Calculated properties

- TiZrTe4 (P2/m), +1.2% uniaxial strain along [010]: rev-vdW-DF2 mean atomic volume 28.3 Å³/atom
- W$_{2}$AlCuO$_{8}$ (C2/c): DFT-PBEsol lattice parameter along the a axis 9.070 Å, b-axis length 11.22 Å, cell length c 4.900 Å, density ρ 7.810 g/cm3, average nearest-neighbor distance ⟨d$_{NN}$⟩ 1.874 Å, conventional unit-cell parameter β 90.32 °
- BiLi (P4/mmm): PET-OMAD-S (machine-learned potential) c$_{44}$ 9.68 GPa, VRH Poisson's ratio 0.325, polycrystalline P-wave velocity 2.731 km s⁻¹, aggregate shear-wave velocity V$_{S}$ 1.392 km s⁻¹, Debye temperature from elastic constants 163.1 K; vs lab value: Debye temperature 133 K (calorimetric, T^3 term of low-temperature heat capacity in 1 kOe)
- ZrGeN$_{2}$ (P4/mmm): DFT-PBEsol density ρ 6.743 g/cm3, average nearest-neighbor distance ⟨d$_{NN}$⟩ 2.265 Å, lattice parameter along the a axis 3.204 Å, cell length c 4.604 Å, average distance from the Ge site to its 6 nearest neighbors 2.278 Å
- CdCoO2 (R-3m): MACE-MPA-0 (machine-learned potential) mean atomic volume 11.8 Å³/atom
- CdSnO3 (R32): r2SCAN+rVV10 (remark: doubtful: it includes the strain energy of another functional's geometry) ΔH$_{f}$ -1.72 eV per atom
- ordered SnS$_{1.5}$Te$_{0.5}$ (R$\bar{3}$m): DFT-PBEsol calculated electronic band gap 0.00 eV
- SnHfO$_{4}$ (Cmmm), +3% uniaxial strain along [100], other dimensions held: DFT (LDA) calculated electronic band gap 1.75 eV